r2SCAN+rVV10 gives B2 LuIr a net magnetization of 0.00 μB/atom.
r2SCAN+D3 predicts that stannite copper zinc tin selenide has a unit cell dimension a of 5.656 angstrom and a lattice constant c of 11.353 angstrom. In experiments on it, a = 5.688, c = 11.338 Å (diffraction).
BEEF-vdW predicts that ZnB12O14(OH)10 [P21/c] has a unit cell dimension a of 11.798 angstrom, a b-axis lattice constant of 8.690 angstrom, a lattice constant c of 8.824 angstrom and a β angle of 102.47 °.
B3LYP gives Os2Si3 [Pbcn] a theoretical min. direct gap of 1.82 eV. When it is measured, the band gap is 2.3 eV (direct, approximate).
DFT (PBE) gives potassium metaborate [#167] a ΔH$_{f}$ of -2.29 eV per atom. In experiments on it, the formation enthalpy is -994.96 kJ/mol (298 K).
revPBE gives MnPSe3 [R-3] (remark: it relaxed far from the starting structure) a volume of 34.5 Å³/atom.
DFT (r2SCAN) predicts that pyrochlore Y2Ti2O7 [Fd-3m] has a ΔH$_{f}$ of -3.65 eV per atom. Experiment gives it a formation enthalpy of -3870 kJ/mol, or -3.65 eV/atom (powder, 298.15 K, oxide melt solution calorimetry).
DFT (PBE) predicts that thortveitite-type dimanganese diphosphate has a volume of 11.8 Å³/atom. Experiment gives it a volume of 11.45 Å³/atom (diffraction).
DFT (LDA) gives strontium diazide [#70] a high-frequency dielectric constant of 3.18.
HSEsol predicts that KAl3(SO4)2(OH)6 [R-3m] has a theoretical min. direct gap of 8.33 eV.
r2SCAN+D4 gives P-phase sodium metaniobate a volume of 11.8 Å³/atom. In experiments on NaNbO3 (Pbcm), the volume is 11.89 Å³/atom (diffraction).
hybrid DFT (HSE06) predicts that CdCl2-type NiCl2 [R-3m] has a unit cell dimension a of 3.493 angstrom and a lattice constant c of 19.889 angstrom. Experiment gives it a = 3.478, c = 17.41 Å.
r2SCAN0 predicts that Tl$_{2}$Hg$_{3}$Te$_{4}$ [#15] (on the r2SCAN+rVV10 structure) has a theoretical min. direct gap of 2.13 eV. Measurements on Tl2Hg3Te4 (C2/c) find an optical gap of 0.9 eV (at an unstated temperature).
OFR2 predicts that elemental silicon (remark: the same as without the splitting, since it has no polar mode) has a highest Γ phonon frequency (with NAC) of 514 cm⁻¹. Experiment gives it a zone-centre LO phonon of 520 cm⁻¹ (Raman scattering).
PBE0 gives antifluorite dilithium selenide a unit cell dimension a of 5.974 angstrom. As measured, it has a = 6.005 Å (antifluorite).
optB86b-vdW gives Sr2ZnSn2OS6 [P-421m] a volume of 24.6 Å³/atom.
hybrid DFT (HSE06) predicts that iron pyrite (ferrous disulfide) has a Θ$_{D}$ of 727 K. Experiment gives it a Debye temperature of 645 K (calorimetric, from T^3 region of heat capacity).
r2SCAN, harmonic gives Ta$_{4}$AlC$_{3}$ MAX phase (remark: the same as without the splitting, since it is a metal in r²SCAN) a highest Γ phonon frequency (with NAC) of 680 cm⁻¹.
PBE0 predicts that tetragonal zircon bismuth vanadium tetraoxide has an elastic modulus C$_{33}$ of 298 GPa, an elastic modulus C$_{44}$ of 39.4 GPa and an elastic modulus C$_{66}$ of 11.3 GPa.
r2SCAN+rVV10 gives wurtzite MgTe [P63mc] a ΔH$_{f}$ of -1.03 eV per atom. As measured, it has a formation enthalpy of -208 kJ/mol (powder, tabulated experimental enthalpy).
r2SCAN0 predicts that Cs$_{2}$ZnGe$_{3}$Se$_{8}$ [#19] has a theoretical band gap E$_{g}$ of 3.37 eV. In the lab, it shows a band gap of 2.31 eV (orthorhombic).
DFT (PBEsol) predicts that Ruddlesden-Popper distrontium titanate has a theoretical band gap E$_{g}$ of 2.00 eV. In experiments on Sr2TiO4 (I4/mmm), the optical gap is 3.46 eV (from a Tauc plot for an indirect gap, at an unstated temperature, by diffuse reflectance, on a powder).
HSE06+D3 predicts that phenacite (beryllium orthosilicate) has an elastic modulus C$_{33}$ of 414 GPa, an elastic modulus C$_{44}$ of 92.7 GPa and an elastic modulus C$_{66}$ of 97.1 GPa. As measured, it has a C33 of 391 GPa (phenacite, single crystal, 298 K) and a C44 of 91.4 GPa (phenacite, single crystal, 298 K).
r2SCAN+rVV10 predicts that rocksalt europium sulphide [#225] has a ΔH$_{f}$ of -2.49 eV per atom. Experiment gives it a formation enthalpy of -106.7 kcal/mol (298 K).
AM05 gives α-tin(II) oxide a unit cell dimension a of 3.812 angstrom and a lattice constant c of 4.850 angstrom. When it is measured, a = 3.804, c = 4.826 Å (tetragonal PbO (B10) type).
vdW-DF2 predicts that zirconium orthogermanate [#88] has a bulk modulus B of 183 GPa. In the lab, it shows a bulk modulus of 238 GPa.
DFT (r2SCAN) predicts that perovskite KMgF3 [Pm-3m] has a unit cell dimension a of 3.981 angstrom. Experimentally, KMgF3 (Pm-3m) has a = 3.973 Å (perovskite).
G0W0 from r2SCAN, plus r2SCAN's shift by spin-orbit coupling predicts that thallium tetrathiophosphate [#62] (on the r2SCAN+rVV10 structure) has a theoretical min. direct gap of 2.95 eV. Experimentally, Tl3PS4 (Pnma) has a band gap of 2.2 eV (from P K emission and absorption edges, error 0.3 eV, X-ray emission and absorption).
DFT (PBE) predicts that rhombohedral bismuth(III) iodide has a theoretical band gap E$_{g}$ of 2.52 eV. In experiments on BiI3 (R-3), the band gap is 1.7 eV (direct).
vdW-DF3-opt2 gives Magnéli phase tetravanadium heptoxide a net magnetization of 0.55 μB/atom.
vdW-DF-cx predicts that dinickel phosphide [#189] has a ΔH$_{f}$ of -0.52 eV per atom. When Ni2P (P-62m) is measured, the formation enthalpy is -184.9 kJ/mol (hexagonal, 298 K).
r2SCAN0 gives rocksalt strontium monosulfide a zone-centre transverse optical phonon frequency of 188 cm⁻¹. In the lab, SrS (Fm-3m) shows a zone-centre TO phonon of 194 cm⁻¹ (NaCl type).